ZrTiSe2Te2 in P2/m, -1.6% biaxial strain in the (001) plane | LDA | DOS near E<sub>F</sub> (about ±0.2 eV): 0.320 states/eV per atom | strain-induced change in total energy: 3.634 meV/atom | average in-plane stress (tensile positive): -1.485 GPa
SrAg<sub>2</sub>As<sub>2</sub> in No. 129 | LDA | DOS near E<sub>F</sub> (about ±0.2 eV): 0.305 states/eV per atom
L21 Co<sub>2</sub>FeAl | LAK (remark: doubtful) | DOS near E<sub>F</sub> (about ±0.2 eV): 0.318 states/eV per atom | spin polarization near the Fermi level: 7.97 %
LiMg<sub>7</sub> in No. 187, ε<sub>biax</sub> = +1% in the (0001) plane | PBEsol | DOS near E<sub>F</sub> (about ±0.2 eV): 0.387 states/eV per atom | strain-induced change in total energy: 1.038 meV/atom | average in-plane stress (tensile positive): 0.789 GPa
NbAg in No. 51 | PBE | DOS near E<sub>F</sub> (about ±0.2 eV): 0.633 states/eV per atom | average band velocity magnitude at E<sub>F</sub>: 4.936 10⁵ m/s
MnSnN2 in P3m1, +1.5% biaxial strain in the (0001) plane | r2SCAN+rVV10 | DOS near E<sub>F</sub> (about ±0.2 eV): 0.244 states/eV per atom | average band velocity magnitude at E<sub>F</sub>: 4.409 10⁵ m/s | spin polarization near the Fermi level: 66.98 % | largest local magnetic moment (spin contribution): 3.102 μB
Ta2NbSi6 in C222, +2.4% biaxial strain in the (001) plane, other dimensions held | PBEsol | DOS near E<sub>F</sub> (about ±0.2 eV): 0.361 states/eV per atom
Sn<sub>5</sub>Se<sub>2</sub>Te<sub>3</sub> in No. 166, cell parameters taken from Ge<sub>5</sub>Se<sub>2</sub>Te<sub>3</sub> | r2SCAN | DOS near E<sub>F</sub> (about ±0.2 eV): 0.100 states/eV per atom
B1 ScN, under 15 GPa | PBE | DOS near E<sub>F</sub> (about ±0.2 eV): 0.027 states/eV per atom
TiMoRu<sub>2</sub> in No. 123, cell parameters taken from TiNbRu<sub>2</sub> | PBE | DOS near E<sub>F</sub> (about ±0.2 eV): 0.870 states/eV per atom | average band velocity magnitude at E<sub>F</sub>: 3.407 10⁵ m/s
Zr6CN3 in R3, +2.25% uniaxial strain along [0001] | MS2 | DOS near E<sub>F</sub> (about ±0.2 eV): 0.618 states/eV per atom
In<sub>2</sub>NiSn in No. 225 | PBE | DOS near E<sub>F</sub> (about ±0.2 eV): 0.605 states/eV per atom | average band velocity magnitude at E<sub>F</sub>: 5.899 10⁵ m/s
cubic Laves phase LuAl<sub>2</sub>, cell parameters taken from ScAl<sub>2</sub> | PBE | DOS near E<sub>F</sub> (about ±0.2 eV): 0.579 states/eV per atom | Hill-averaged shear modulus G<sub>H</sub>: 75.43 GPa | Young's modulus (Voigt–Reuss–Hill average): 183.4 GPa | c<sub>11</sub>: 222.1 GPa | c<sub>12</sub>: 50.26 GPa | c<sub>44</sub>: 69.14 GPa
NaSb in No. 225 | PBEsol | DOS near E<sub>F</sub> (about ±0.2 eV): 1.060 states/eV per atom | average band velocity magnitude at E<sub>F</sub>: 5.238 10⁵ m/s | ΔE relative to P21/c: 586.7 meV/atom
Sc<sub>2</sub>In in No. 194 | PBE | DOS near E<sub>F</sub> (about ±0.2 eV): 1.348 states/eV per atom
VPtS<sub>4</sub> in No. 10, under 2 GPa | PBE+D3(BJ) | DOS near E<sub>F</sub> (about ±0.2 eV): 0.428 states/eV per atom | spin polarization near the Fermi level: 72.72 % | largest local magnetic moment (spin contribution): 1.139 μB
Co in No. 225, under biaxial strain of +2.4% in the (001) plane, other dimensions fixed | r2SCAN | DOS near E<sub>F</sub> (about ±0.2 eV): 0.665 states/eV per atom | average band velocity magnitude at E<sub>F</sub>: 5.240 10⁵ m/s | spin polarization near the Fermi level: -60.78 % | largest local magnetic moment (spin contribution): 1.935 μB | strain-induced change in total energy: 16.32 meV/atom | average in-plane stress (tensile positive): 9.774 GPa; vs lab value: Co (cubic close-packed (fcc), nanocrystalline, Fm-3m): ordered moment = 1.8 μB (film, 21.6 nm, for Co, 300 K, SQUID magnetometry)
HfPtSi2 in Pmn21, +3% biaxial strain in the (100) plane | RPBE | DOS near E<sub>F</sub> (about ±0.2 eV): 0.276 states/eV per atom
PtSi in Fm-3m | PBE | DOS near E<sub>F</sub> (about ±0.2 eV): 0.415 states/eV per atom | average band velocity magnitude at E<sub>F</sub>: 9.505 10⁵ m/s | Hill-averaged shear modulus G<sub>H</sub>: 27.41 GPa | Young's modulus (Voigt–Reuss–Hill average): 77.90 GPa
Heusler LiIrGa<sub>2</sub>, ε<sub>biax</sub> = -3% in the (001) plane | vdW-DF-C09 | DOS near E<sub>F</sub> (about ±0.2 eV): 0.395 states/eV per atom | average band velocity magnitude at E<sub>F</sub>: 7.763 10⁵ m/s
Sr<sub>2</sub>RuNbO<sub>6</sub> in No. 123, uniaxial [110] strain of -1% | PW91 | DOS near E<sub>F</sub> (about ±0.2 eV): 0.235 states/eV per atom | largest local magnetic moment (spin contribution): 0.863 μB
HfNb<sub>2</sub>N<sub>3</sub> in No. 139, under biaxial strain of +1.5% in the (110) plane, other dimensions fixed | r2SCAN | DOS near E<sub>F</sub> (about ±0.2 eV): 0.308 states/eV per atom | strain-induced change in total energy: 10.87 meV/atom | average in-plane stress (tensile positive): 9.930 GPa
Ru<sub>2</sub>CoNiAl<sub>4</sub> in No. 65 | SCAN | DOS near E<sub>F</sub> (about ±0.2 eV): 0.420 states/eV per atom
NiCu2Hg in P4/mmm | PBEsol | DOS near E<sub>F</sub> (about ±0.2 eV): 0.310 states/eV per atom | average band velocity magnitude at E<sub>F</sub>: 5.607 10⁵ m/s
Fe<sub>2</sub>CoPt in No. 47, cell parameters taken from Fe<sub>2</sub>CoNi | LDA | DOS near E<sub>F</sub> (about ±0.2 eV): 1.595 states/eV per atom | average band velocity magnitude at E<sub>F</sub>: 2.336 10⁵ m/s | spin polarization near the Fermi level: 42.19 % | largest local magnetic moment (spin contribution): 1.820 μB
cubic ZrN | BLYP | DOS near E<sub>F</sub> (about ±0.2 eV): 0.359 states/eV per atom | average band velocity magnitude at E<sub>F</sub>: 9.621 10⁵ m/s
ZnSiN2 in P-6m2, at 6 GPa | rev-vdW-DF2 | DOS near E<sub>F</sub> (about ±0.2 eV): 0.378 states/eV per atom | average band velocity magnitude at E<sub>F</sub>: 3.652 10⁵ m/s
PbSi3CGe3 in R3m | SCAN | DOS near E<sub>F</sub> (about ±0.2 eV): 0.149 states/eV per atom
YZrTe<sub>2</sub> in No. 166, under 6 GPa | PBE | DOS near E<sub>F</sub> (about ±0.2 eV): 0.655 states/eV per atom | average band velocity magnitude at E<sub>F</sub>: 5.487 10⁵ m/s
RhCu<sub>2</sub> in No. 164 | r2SCAN+rVV10 | DOS near E<sub>F</sub> (about ±0.2 eV): 0.758 states/eV per atom | average band velocity magnitude at E<sub>F</sub>: 4.093 10⁵ m/s
fluorite-type LaH<sub>2</sub> | r2SCAN | DOS near E<sub>F</sub> (about ±0.2 eV): 0.302 states/eV per atom | average band velocity magnitude at E<sub>F</sub>: 5.366 10⁵ m/s
CsMoF<sub>3</sub> in No. 221 | PBEsol | DOS near E<sub>F</sub> (about ±0.2 eV): 0.294 states/eV per atom | spin polarization near the Fermi level: 0.54 %